Calculated properties

Nb₅N₆ (P6₃/mcm, No. 193), under uniaxial strain of +2.4% in the [112̄0] direction | DFT-PBEsol | lattice constant c: 10.26 angstrom | ρ: 7.517 g/cm3 | average nearest-neighbor distance: 2.135 angstrom | shortest Nb–neighbor distance in the first coordination shell: 2.119 angstrom | longest center-to-vertex distance in the Nb coordination polyhedron: 2.200 angstrom | mean ε_trans: -0.582 % [measured: unstrained Nb5N6 (P63/mcm): a = 5.193, c = 10.38 Å (diffraction)]
C40 NbSi2 (P6422), +1.5% uniaxial strain along [1-100] | PET-OMat-S (machine-learned potential) | elastic strain energy: 2.967 meV per atom | axial stress under uniaxial loading (tensile positive): 4.155 GPa